monoclinic HgGeSe (#12) by GGA-PBEsol => lattice constant a 20.07 Å, cell parameter along the b axis 3.853 Å, unit-cell parameter c 4.015 Å, ρ 7.537 g/cc, average nearest-neighbour interatomic distance 2.713 Å, ∠(a, c) of the conventional cell 90.01 degrees
orthorhombic carbon ditelluride (#72), initially C2/c by r²SCAN+rVV10 => energy per atom referenced to the Ibam structure 2.140 meV per atom
hexagonal Ba4Nb2O9 (#176) by GGA-PBEsol => ΔHf -2.96 eV per atom
Mg2GeO4 (I-42d), +3% biaxial strain in the (001) plane by rigid-ion Morse (force field) => volume per atom 12.6 Å³ per atom; vs experiment: unstrained Mg2GeO4 (Fd-3m): volume 10.01 Å³/atom (diffraction)